Computed values

We ran PBE+D3(BJ) on orthorhombic S3TeW2 in Imm2, no. 44 (+1% uniaxial deformation along [100]) and found that its average electron effective mass is 0.43 m₀.
We ran DFT (r2SCAN) on LaYAl2O6 in P4/mmm (+0.75% shear strain between [110] and [001]) and found that its average electron effective mass is 0.52 m₀.
We ran r2SCAN+rVV10 on cubic strontium titanate in Pm-3m, no. 221 and found that its average electron effective mass is 0.59 m₀. In the lab, it shows an electron mass of 1.5 mₑ (a cyclotron mass, at a low temperature, by quantum oscillations, on electron-doped single crystals).
When monoclinic GeO8Si3 in P2/m, no. 10 is calculated with DFT-PBEsol, the average electron effective mass is 0.45 m₀.
When tetragonal Ba2F3H3Na2 in P-4m2, no. 115 (at a pressure of 6 GPa) is calculated with DFT-PBEsol, the average electron effective mass is 0.95 m₀.
When Cd4SeTe3 in Pmm2 (-1.5% biaxial strain in the (100) plane) is calculated with WC, the average electron effective mass is 0.05 m₀.
We ran DFT (LDA) on rhombohedral Ga2InO6Sc in R3, no. 146 (+1.5% (0001) biaxial strain, out-of-plane dimension fixed) and found that its average electron effective mass is 0.28 m₀.
We ran rev-vdW-DF2 on PbCdSSe in R3m (+1.5% biaxial strain in the (0001) plane) and found that its average electron effective mass is 0.22 m₀.
We ran DFT-PBEsol on LiBiV2O7 in C2 (+1.6% uniaxial strain along [001]) (remark: doubtful) and found that its average electron effective mass is 1.92 m₀.
When GaBiO4 in P3121 (+3% biaxial strain in the (0001) plane) is calculated with DFT-PBE, the average electron effective mass is 0.43 m₀.
We ran DFT (r2SCAN) on 3C-silicon carbide (biaxial ε_∥ = +1.5%, (001) plane) and found that its average electron effective mass is 0.30 m₀. Experimentally, unstrained SiC (zincblende, F-43m) has an electron mass of 0.31 m_e.
When cubic calcium titanate in Pm-3m, no. 221 is calculated with DFT-PBE, the average electron effective mass is 0.55 m₀.